Simulation summary

| Crystal | Space group | System | Theory | Result | experiment |
|---|---|---|---|---|---|
| HfTaCN | P3m1 | - | LAK | density of states within about 0.2 eV of the Fermi level 0.175 states/eV per atom; mean Fermi velocity 5.250 10⁵ m/s | - |
| VMoS2Se2 | P3m1 | on the lattice of NbMoS2Se2 | PBE+D3(BJ) | mean distance to the nearest neighbour 2.434 Å; mean distance from the V site to its 6 nearest neighbours 2.433 Å | - |
| lead metagermanate | R32 | - | MACE-MPA-0 (machine-learned potential) | volume 13 Å³/atom | PbGeO3 (R-3): volume 17.08 Å³/atom (293 K, diffraction) |
| Mg3CdZn2Se6 | P3m1 | - | r²SCAN | calculated smallest direct gap 1.828 eV | - |